Experiment gives MnB (Pnma) a volume of 8.59 Å³/atom (300 K, diffraction).
Q: What does DFT-r2SCAN give for CrB-type manganese monoboride?
A: The mean atomic volume is 8.3 Å³/atom.

When La2O3 (Ia-3) is measured, the volume is 18.62 Å³/atom (diffraction).
Task: estimate the DFT-r2SCAN result for A-lanthanum sesquioxide.
Answer: mean atomic volume 16.4 Å³/atom

Task: estimate the DFT-r2SCAN result for CsK2NaGe9 (I4mm).
Answer: mean atomic volume 32.0 Å³/atom

Q: What does DFT-r2SCAN give for DyCo2SiB (P4/mmm)?
A: The mean atomic volume is 13.1 Å³/atom.

Task: estimate the DFT-r2SCAN result for Ti2WIn (P4/mmm).
Answer: mean atomic volume 17.4 Å³/atom

Q: What does DFT-r2SCAN give for Ti9C7 (P-31m)?
A: The mean atomic volume is 11.4 Å³/atom.

Task: estimate the DFT-r2SCAN result for Ti6BeGe2 (P-62m).
Answer: mean atomic volume 15.7 Å³/atom

Q: What does DFT-r2SCAN give for Ni3Si (Pm-3m)?
A: The mean atomic volume is 10.4 Å³/atom.

Task: estimate the DFT-r2SCAN result for Sc6Mg2N (Fm-3m).
Answer: mean atomic volume 21.2 Å³/atom

Q: What does DFT-r2SCAN give for Ca3MgHf3ZrO12 (P1)?
A: The mean atomic volume is 12.4 Å³/atom.

Q: What does DFT-r2SCAN give for Ni4Zn3Al6Si (P63/mmc)?
A: The mean atomic volume is 13.3 Å³/atom.

In the lab, Li4TeO5 (P-1) shows a volume of 9.12 Å³/atom (diffraction).
Q: What does DFT-r2SCAN give for Li4TeO5 (P-1)?
A: The mean atomic volume is 9.1 Å³/atom.

Task: estimate the DFT-r2SCAN result for BeZnGa4SnGeP8 (Pmn21).
Answer: mean atomic volume 20.1 Å³/atom

Q: What does DFT-r2SCAN give for KZr2N3 (P-3m1)?
A: The mean atomic volume is 14.2 Å³/atom.

Task: estimate the DFT-r2SCAN result for Sc6In2N (Fm-3m).
Answer: mean atomic volume 20.3 Å³/atom

Task: estimate the DFT-r2SCAN result for InZrTe (P4/nmm).
Answer: mean atomic volume 24.3 Å³/atom

Q: What does DFT-PBEsol give for Cu2Mg9S10 (P-3m1)?
A: The mean atomic volume is 17.0 Å³/atom.

Q: What does DFT-r2SCAN give for Be5Zn7P8 (P-4m2)?
A: The mean atomic volume is 16.1 Å³/atom.

In the lab, LaOBr (P4/nmm) shows a volume of 21.07 Å³/atom (diffraction).
Q: What does r2SCAN+rVV10 give for lanthanum oxide bromide (LaOBr) (P4/nmm)?
A: The mean atomic volume is 21.2 Å³/atom.

Q: What does DFT-r2SCAN give for Sc3InB4 (P-6m2)?
A: The mean atomic volume is 13.2 Å³/atom.

Q: What does DFT-r2SCAN give for Ba3O2Te (I4/mmm)?
A: The mean atomic volume is 29.0 Å³/atom.

Task: estimate the DFT-r2SCAN result for PbHg3CdZn4Sn3O16 (P1).
Answer: mean atomic volume 13.2 Å³/atom

Task: estimate the DFT-PBEsol result for Th3SnO4 (P4/mmm).
Answer: mean atomic volume 17.9 Å³/atom

Q: What does DFT-r2SCAN give for chalcopyrite CaGeN2?
A: The mean atomic volume is 13.1 Å³/atom.

Task: estimate the DFT-r2SCAN result for Zr6Sn2O (Fm-3m).
Answer: mean atomic volume 20.1 Å³/atom

Q: What does DFT-PBEsol give for Ti8VReOs2B12 (Pmmm)?
A: The mean atomic volume is 9.8 Å³/atom.

Task: estimate the DFT-r2SCAN result for W9Re (R-3m).
Answer: mean atomic volume 15.8 Å³/atom

Task: estimate the DFT-r2SCAN result for GeSi3O8 (C2).
Answer: mean atomic volume 14.3 Å³/atom

Q: What does DFT-PBEsol give for Ba11SnO12 (Cm)?
A: The mean atomic volume is 20.4 Å³/atom.

Q: What does DFT-r2SCAN give for Ho2Pt3Al9 (Cmcm)?
A: The mean atomic volume is 16.7 Å³/atom.

Task: estimate the DFT-r2SCAN result for Ti2Ta2V6GaAl3C6 (P-6m2).
Answer: mean atomic volume 12.0 Å³/atom

Q: What does DFT-r2SCAN give for Ta2Cr3Ge (P63/mmc)?
A: The mean atomic volume is 13.9 Å³/atom.